We ran rVV10 on molysite (FeCl₃) in R-3, no. 148 and found that its maximum spin magnetic moment on a single atom is 3.687 μB. In experiments on it, the ordered moment is 4.3 μB (for Fe, 4.2 K, neutron diffraction). We ran SevenNet-0 (machine-learned potential) on TiHfSO in P3m1, no. 156 and found that its bulk elastic modulus is 100 GPa. When InBe₃ in P-6m2, no. 187 (constrained to the Be₃Al lattice) is calculated with DFT (PBEsol), the calculated bandgap is 0.00 eV. When HfCSi in Fdd2, no. 43 (1.5 GPa) is calculated with PET-OMAD-S (machine-learned potential), the mean atomic volume is 13.5 Å³ per atom. When Ge2Bi2Te5 in R3m (+1% biaxial strain in the (0001) plane) is calculated with rev-vdW-DF2, the mean atomic volume is 32.2 Å³ per atom. When Al₈TaTi₃ in Imm2, no. 44 is calculated with DFT (PBEsol), the mean atomic volume is 15.6 Å³ per atom. We ran DFT (PBEsol) on WVCN in Pmm2, no. 25 and found that its electronic DOS in a window of about ±0.2 eV centered on the Fermi energy is 0.136 states/eV per atom. We ran HSE06@PBE on γ-Si3N4 in Fd-3m (+1.6% biaxial strain in the (001) plane) and found that its calculated smallest valence-to-conduction band gap at the same k-point is 4.415 eV. As measured, unstrained Si3N4 (c (cubic), Fd-3m) has a band gap of 4.8 eV. We ran BLYP on In3GaNAs3 in R3m and found that its electronic DOS in a window of about ±0.2 eV centered on the Fermi energy is 0.153 states/eV per atom. We ran HSEsol on SrMgGe in F-43m and found that its calculated bandgap is 1.30 eV. When B2 MgAg in Pm-3m is calculated with DFT (PBEsol), the length of lattice vector a is 3.284 angstrom, the D_calc is 6.196 g/cm³ and the avg. NN distance r_NN is 2.844 angstrom. Measurements on it find a = 3.302 Å (diffraction) and a density of 6.05 g/cm³ (beta', single crystal, 250 K). We ran DFT (PBE) on Li2BiAsF12 in P-1 and found that its mean atomic volume is 14.2 Å³ per atom. We ran HSE06@PBE on Ge₂SiN₄ in Pm, no. 6 (uniaxial [010] strain of -1%) and found that its calculated bandgap is 4.75 eV. When Ti3IrSi4 in Pm is calculated with r2SCAN meta-GGA, the mean atomic volume is 14.4 Å³ per atom. We ran DFT-LDA on ZrHfI₈ in P2, no. 3 and found that its calculated smallest valence-to-conduction band gap at the same k-point is 1.784 eV. We ran DFT (PBEsol) on V₂O₅ in Pbam, no. 55 (10 GPa) and found that its harmonic average of the effective mass of holes over crystal directions is 1.018 m₀. When TaTiSr₂O₆ in P4/mmm, no. 123 (uniaxial [100] strain of -1.5%) is calculated with MACE-MPA-0 (machine-learned potential), the mean atomic volume is 12.8 Å³ per atom. When PdTiZr₂Si₄ in Pm, no. 6 (-1.2% equibiaxial strain in (010)) is calculated with r2SCAN meta-GGA, the mean atomic volume is 16.6 Å³ per atom. When PdPtK₄ in R-3m, no. 166 is calculated with DFT (PBEsol), the calculated smallest valence-to-conduction band gap at the same k-point is 0.908 eV. We ran DFT (PBEsol) on AgI in Fm-3m (+0.8% biaxial strain in the (001) plane) and found that its strain energy is 0.767 meV/atom and its mean in-plane stress σ_∥ (positive = tensile) is 0.569 GPa. We ran PET-OMAD-S (machine-learned potential) on WVGe2 in Pmm2 and found that its bulk elastic modulus is 182 GPa. We ran DFT-LDA on NiPt₇Ge₂Si₆ in Pm, no. 6 (+1.6% [100] uniaxial strain, lateral dimensions fixed) and found that its electronic DOS in a window of about ±0.4 eV centered on the Fermi energy is 0.270 states/eV per atom and its uniaxial tensile stress (negative in compression) is 4.688 GPa. We ran rev-vdW-DF2 on NiPS3 in C2/m and found that its heat of formation is -0.35 eV atom⁻¹. When SrSnS2 in P21/c is calculated with HSE06@PBE, the calculated smallest valence-to-conduction band gap at the same k-point is 1.823 eV. When FeKTe₂ in C2/c, no. 15 is calculated with DFT (PBE) (remark: doubtful: the gap is so narrow that the bands may be inverted), the CBM effective mass is 1.31 m₀. We ran DFT (PBE) on Mg17La2Co4 in I-42m and found that its maximum spin magnetic moment on a single atom is 0.000 μB. We ran r2SCAN meta-GGA on Li13Sn5 in P-3m1 (+1.6% uniaxial strain along [1-100]) and found that its electronic DOS in a window of about ±0.4 eV centered on the Fermi energy is 0.178 states/eV per atom, its strain energy is 0.910 meV/atom and its uniaxial tensile stress (negative in compression) is 0.949 GPa. When VMn2Si in Fm-3m is calculated with PET-OMat-S (machine-learned potential), the mean atomic volume is 11.4 Å³ per atom. We ran DFT-LDA on ScIn₃N₄ in P3m1, no. 156 (remark: without LO-TO splitting) and found that its highest optical phonon frequency at Γ is 632 1/cm. We ran DFT (PBE) on ZnLu₂S₄ in Fd-3m, no. 227 (constrained to the Lu₂CdS₄ lattice) and found that its C44 is 33.43 GPa, its ν_VRH is 0.241, its longitudinal wave velocity of the polycrystalline aggregate is 4.129 km s⁻¹, its polycrystalline shear wave velocity is 2.411 km s⁻¹ and its Debye temperature Θ_D from the average sound velocity is 274.1 K. We ran LAK on a 2D sheet of MgCl₂ and found that its heat of formation is -2.18 eV atom⁻¹. When Ni₅Co₃Ge₂Si₂ in P3m1, no. 156 (constrained to the Pt₃Ni₅Ge₂Si₂ lattice) is calculated with DFT (PBEsol), the electronic DOS in a window of about ±0.4 eV centered on the Fermi energy is 0.824 states/eV per atom.